{"compound": "layered hexagonal (held flat) Al0.67Sc0.33N with compensating vacancies on 4.17% of the cation sites and compensating vacancies on 4.17% of the N sites", "system": "fully relaxed, single Al30Sc16N46 SQS", "method": "r2SCAN+rVV10", "a-axis lattice constant [Å]": 3.439, "c-axis length [Å]": 4.275}
{"compound": "rutile-type TiO2 with 1 Ga on the Ti sublattice and 1 Cl on the O sublattice per 8-formula-unit cell", "system": "most stable configuration found, cell and ions fully relaxed, Cm symmetry, ideal rutile axes (a ≤ b)", "method": "r2SCAN+rVV10", "remark": "not checked against measurements", "a-axis lattice constant [Å]": 4.685, "cell parameter along the b axis [Å]": 4.685, "cell length c [Å]": 2.981, "cell volume per formula unit [Å3]": 32.65, "largest absolute difference between a cell angle and 90° [°]": 3.8}
{"compound": "BaCd11", "space_group": "I41/amd", "measured": "a = 12.02, c = 7.74 Å (BaCd11 type, X-ray diffraction)", "method": "r²SCAN", "cell parameter a [Å]": 12.050, "unit cell dimension c [Å]": 7.772}
{"compound": "wurtzite GaN with 12.5% Ca on the cation sublattice compensated by V_N on 4.17% of N sites", "system": "fully relaxed, single Ga42Ca6N46 SQS", "method": "DFT-LDA", "remark": "not checked against measurements", "a-axis lattice constant [Å]": 3.223, "c-axis length [Å]": 5.167}
{"compound": "AlN in the flat-layer P6_3/mmc-type hexagonal structure (planarity imposed), 8.33% of cation sites occupied by Sc", "system": "lattice-matched in plane to wurtzite (0001), biaxially strained by +3%, one SQS supercell (Al44Sc4N48)", "method": "r2SCAN+rVV10", "remark": "not checked against measurements", "a-axis lattice constant [Å]": 3.236, "c-axis length [Å]": 4.276}
{"compound": "HfO2:Ce (Pca2₁, Ce on 12.5% of cation sites)", "system": "fully relaxed, single Hf28Ce4O64 SQS", "method": "DFT-LDA", "a-axis lattice constant [Å]": 5.218, "unit-cell edge b [Å]": 5.032, "c-axis length [Å]": 5.060}
{"compound": "B2 osmium monosilicide", "measured": "a = 2.963 Å (CsCl type)", "method": "GGA-PBEsol", "cell parameter a [Å]": 2.934}
{"compound": "polar Pca2₁ phase of HfO2 with 6.25 cat.% Eu and compensating vacancies on 1.56% of O sites", "system": "fully relaxed, single Hf30Eu2O63 SQS", "method": "r²SCAN", "remark": "not checked against measurements", "a-axis lattice constant [Å]": 5.269, "unit-cell edge b [Å]": 5.051, "c-axis length [Å]": 5.093}
{"compound": "perovskite PbTiO3", "system": "(001) film at -3% biaxial strain, space group P4mm, pseudocubic axes a ≤ b", "method": "DFT-LDA", "remark": "not checked against measurements; functionals give different forms of the perovskite cell", "a-axis lattice constant [Å]": 3.805, "cell parameter along the b axis [Å]": 3.805, "cell length c [Å]": 4.202, "cell volume per formula unit [Å3]": 60.85, "mean bridging-anion bond angle between neighbouring octahedra [°]": 165.5}
{"compound": "superlattice of alternating rutile TiO2 and SiO2 layers in the (101) orientation", "system": "2/1 cation-layer period, stress-free, P21/c symmetry, axes of the parent rutile cell", "method": "GGA-PBEsol", "remark": "not checked against measurements", "a-axis lattice constant [Å]": 4.427, "cell parameter along the b axis [Å]": 4.446, "cell length c [Å]": 2.885, "cell volume per formula unit [Å3]": 28.39, "largest absolute difference between a cell angle and 90° [°]": 0.5}
{"compound": "polar orthorhombic (Pca21) HfO2 with Ce on 6.25% of the cation sites", "system": "stress-free, one quasi-random Hf30Ce2O64 cell", "method": "r²SCAN", "a-axis lattice constant [Å]": 5.268, "unit-cell edge b [Å]": 5.058, "c-axis length [Å]": 5.089}
{"compound": "polar orthorhombic (Pca21) Hf0.5Zr0.5O2 with Al on 6.25% of the cation sites and Ta on 6.25% of the cation sites", "system": "(001) film, equibiaxial strain -2%, one SQS realization, cell contents Hf14Zr14Al2Ta2O64", "method": "r2SCAN+rVV10", "remark": "not checked against measurements", "a-axis lattice constant [Å]": 5.147, "unit-cell edge b [Å]": 4.898, "c-axis length [Å]": 5.105}
{"compound": "ZnO in the flat-layer P6_3/mmc-type hexagonal structure (planarity imposed), 33.3% of cation sites occupied by Mg", "system": "lattice-matched in plane to wurtzite (0001), biaxially strained by +3%, one SQS supercell (Zn32Mg16O48)", "method": "r²SCAN", "remark": "not checked against measurements", "a-axis lattice constant [Å]": 3.344, "c-axis length [Å]": 4.514}
{"compound": "h-BN-like GaN with 12.5% Zr and 4.17% compensating vacancies on the cation sublattice, constrained to be planar", "system": "fully relaxed, single Ga40Zr6N48 SQS", "method": "DFT-LDA", "remark": "not checked against measurements", "a-axis lattice constant [Å]": 3.333, "c-axis length [Å]": 4.661}
{"compound": "rocksalt scandium monoselenide", "measured": "a = 5.437 Å (diffraction)", "method": "r²SCAN", "remark": "the lattice has imaginary phonons at 295 K in one or more functionals", "cell parameter a [Å]": 5.461}
{"compound": "(Ca, Zr) co-doped layered hexagonal AlN with 12.5% Ca and 12.5% Zr on the cation sites, layers held flat", "system": "fully relaxed, single Al36Ca6Zr6N48 SQS", "method": "r2SCAN+rVV10", "remark": "not checked against measurements", "a-axis lattice constant [Å]": 3.429, "c-axis length [Å]": 4.367}
{"compound": "Fe2P-type Pd2Ge", "measured": "a = 6.712, c = 3.408 Å (Fe2P type)", "method": "r²SCAN", "cell parameter a [Å]": 6.681, "unit cell dimension c [Å]": 3.502}
{"compound": "wurtzite AlN alloyed with Ca and Ti at 8.33% and 8.33% of the cation sites, respectively", "system": "(0001) film, equibiaxial strain -2%, one SQS realization, cell contents Al40Ca4Ti4N48", "method": "GGA-PBEsol", "remark": "not checked against measurements", "a-axis lattice constant [Å]": 3.123, "c-axis length [Å]": 5.101}
{"compound": "zinc blende Al0.67Sc0.33N with La on 2.08% of the cation sites", "system": "stress-free, one quasi-random Al31Sc16LaN48 cell", "method": "GGA-PBEsol", "remark": "not checked against measurements", "a-axis lattice constant [Å]": 4.556}
{"compound": "wurtzite AlN with Zn on 8.33% of the cation sites and Ti on 8.33% of the cation sites", "system": "(0001) film at +3% biaxial strain, one quasi-random Al40Zn4Ti4N48 cell", "method": "DFT-LDA", "remark": "not checked against measurements", "a-axis lattice constant [Å]": 3.213, "c-axis length [Å]": 4.823}
{"compound": "Ir (iridium)", "space_group": "Fm-3m, #225", "method": "RPBE", "cell parameter a [Å]": 3.885}
{"compound": "wurtzite GaN alloyed with Ca and Zr at 8.33% and 8.33% of the cation sites, respectively", "system": "(0001) film, equibiaxial strain -2%, one SQS realization, cell contents Ga40Ca4Zr4N48", "method": "r²SCAN", "remark": "not checked against measurements", "a-axis lattice constant [Å]": 3.208, "c-axis length [Å]": 5.314}
{"compound": "25 cation% Mg-doped layered hexagonal ZnO (buckling suppressed, dopants filling complete columns parallel to c)", "system": "Zn36Mg12O48 supercell, zero stress", "method": "DFT-LDA", "remark": "not checked against measurements", "a-axis lattice constant [Å]": 3.403, "c-axis length [Å]": 4.312}
{"compound": "RuAl (ruthenium monoaluminide)", "space_group": "Pm-3m, #221", "system": "at a constant hydrostatic pressure of 8 GPa", "measured": "RuAl (Pm-3m) at ambient pressure: a = 2.992 Å (quoted from Fleischer et al.)", "method": "r²SCAN", "cell parameter a [Å]": 2.948}
{"compound": "wurtzite Al0.67Sc0.33N with Lu on 8.33% of the cation sites", "system": "stress-free, one quasi-random Al28Sc16Lu4N48 cell", "method": "r²SCAN", "remark": "not checked against measurements", "a-axis lattice constant [Å]": 3.320, "c-axis length [Å]": 5.029}
{"compound": "polar orthorhombic (Pca21) HfO2 with La on 6.25% of the cation sites and W on 3.12% of the cation sites", "system": "stress-free, one quasi-random Hf29La2WO64 cell", "method": "DFT-LDA", "remark": "not checked against measurements", "a-axis lattice constant [Å]": 5.209, "unit-cell edge b [Å]": 5.020, "c-axis length [Å]": 5.036}
{"compound": "180° domain wall on (11-20) in R3c LiNb0.250Ta0.750O3", "system": "the Y wall, one random arrangement of 220 sites", "method": "r2SCAN+rVV10", "cell length a (monodomain) [Å]": 5.116, "single-domain lattice constant c [Å]": 13.782}
{"compound": "superlattice of alternating rutile TiO2 and HfO2 layers in the (110) orientation", "system": "3/1 periodicity in cation planes, stress-free cell, space group Pm, ideal rutile frame with a ≤ b", "method": "DFT-LDA", "remark": "not checked against measurements; the rutile cell can't hold a distortion that may lower it; its symmetry isn't settled", "a-axis lattice constant [Å]": 4.633, "cell parameter along the b axis [Å]": 4.633, "cell length c [Å]": 3.005, "cell volume per formula unit [Å3]": 32.25, "largest absolute difference between a cell angle and 90° [°]": 1.1}
{"compound": "intermetallic La7Ni3", "space_group": "P63mc, #186", "measured": "a = 10.143, c = 6.468 Å (polycrystal, 295 K, powder X-ray diffraction)", "method": "r²SCAN", "cell parameter a [Å]": 10.029, "unit cell dimension c [Å]": 6.534}
{"compound": "intermetallic Ni3Sn", "space_group": "Pmmn, #59", "system": "a < b setting", "method": "GGA-PBEsol", "cell parameter a [Å]": 4.2081, "unit-cell edge length b [Å]": 5.2572, "unit cell dimension c [Å]": 4.4909}
{"compound": "polar Pca2₁ phase of Hf0.5Zr0.5O2 with 3.12 cat.% Ca and compensating vacancies on 1.56% of O sites", "system": "(001) film, equibiaxial strain -3%, one SQS realization, cell contents Zr16Hf15CaO63", "method": "DFT-LDA", "remark": "not checked against measurements", "a-axis lattice constant [Å]": 5.043, "unit-cell edge b [Å]": 4.851, "c-axis length [Å]": 5.148}
{"compound": "wurtzite AlN alloyed with Lu at 50% of the cation sites", "system": "fully relaxed, single Al24Lu24N48 SQS", "method": "HSE", "remark": "not checked against measurements", "a-axis lattice constant [Å]": 3.461, "c-axis length [Å]": 5.093}